Formula, Symmetry, Case, Functional, Remark, Ionization energy [eV], expt.
zinc-blende CdS(110) surface, F-43m, 10.5 Å thick layer, PBEsol, -, 6.01, "CdS (phase not stated): ionisation energy 6.7 eV (single crystal, (110) face, 1x1 surface)"
zinc-blende CSn(110) surface, -, "slab thickness 5.3 Å, H-passivated", r²SCAN, -, 4.83, -
Sb2SeTe2, R3m, "two-dimensional (2D) nanosheet, 3L", r2SCAN+D4, doubtful, 5.17, -
Ga4AlP5, I-4, "(100) surface, 17.4 Å film", r²SCAN, -, 4.90, -
SSeSn, -, two-dimensional (2D) nanosheet, rev-vdW-DF2, doubtful, 6.33, -
InBNSb, R3m, "(11-20) surface, 3.6 Å film", PBEsol, -, 4.83, -
In2PSb(11-20) surface, P3m1, 4.4 Å thick layer, PBE, -, 5.21, -
Ga2SSe, P63mc, "two-dimensional (2D) nanosheet, 3L", HSE06@PBE, doubtful, 5.58, -
InGa4P5, Imm2, "(100) surface, 5.9 Å film", PBE, -, 5.38, -
Cl6PbTi, R3, "two-dimensional (2D) nanosheet, 1 monolayer", PBE+D3(BJ), doubtful, 7.54, -
InSb, -, "(110) surface slab, around 9 angstroms thick, outermost antimony swapped out for phosphorus", PBEsol+D3(BJ), -, 4.82, -
α-OSn, -, "two-dimensional (2D) nanosheet, 4L", PBE+D3, -, 4.26, "OSn (P4/nmm): ionisation energy 4.65 eV (film, p-type, measured in air, photoelectron spectroscopy in air)"
SeZn(110) surface, -, 11.9 Å thick layer, PBEsol, -, 5.67, ionisation energy 6.82 eV ((110) face)
3C-SiC, F-43m, "(110) surface, 9.2 Å film, hydrogen-capped", PBE, -, 5.10, -
F3HMgZn(110) surface, Cmcm, 13.5 Å thick layer, PBE, -, 7.70, -
ScInO3, R-3, "(0001) surface, 9.6 Å film", PBEsol, -, 6.51, -
beta-Si3N4, P63/m, "(0001) surface, 7.3 Å film", PBE+D3(BJ), -, 5.98, -
CdHg2Te3(010) surface, Imm2, 13.8 Å thick layer, revPBE+D3(BJ), -, 4.96, -
O5TaV(010) surface, P21/m, 3.7 Å thick layer, PBEsol, -, 6.90, -
Cd2HgS2Se(11-20) surface, P3m1, 6.4 Å thick layer, PBE, -, 5.69, -
elpasolite (AlF6K2Na), -, "(110) face, 11.5 Å thick layer", PBEsol, -, 7.49, -
Na2Te(111) surface, Fm-3m, 8.4 Å thick layer, HSE06@PBE, -, 4.65, -
3R-MoS2, R3m, "two-dimensional (2D) nanosheet, 1 monolayer", HSE06@PBE, -, 6.03, "MoS2 (2H monolayer, P63/mmc): ionisation energy 6.02 eV (monolayer, UPS)"
orthorhombic BaCl2(010) surface, -, 4.7 Å thick layer, rSCAN, -, 8.24, -
Cd5S4Se(11-20) surface, R3m, 4.2 Å thick layer, r²SCAN, -, 6.16, -
PtSSe, P21/m, "two-dimensional (2D) nanosheet, 2L", r2SCAN+D3(BJ), -, 5.61, -
alpha-quartz O2Si(0001) surface, -, 16.3 Å thick layer, PBE+D3(BJ), -, 8.35, O2Si (amorphous): ionisation energy 9.4 eV
MgZn2O3, Immm, "(001) surface, 18.0 Å film", PBEsol, -, 5.79, -
AlBNP(11-20) surface, P3m1, 11.1 Å thick layer, HSE06@PBE, -, 5.42, -
CaSO4, F-43m, "(110) surface, 6.0 Å film", PBE0@PBE, -, 9.17, -
PPbSY(110) surface, P4/mmm, 5.8 Å thick layer, PBE, -, 3.20, -
HfSSe, C2/m, "two-dimensional (2D) nanosheet, 2L", r²SCAN, -, 6.01, -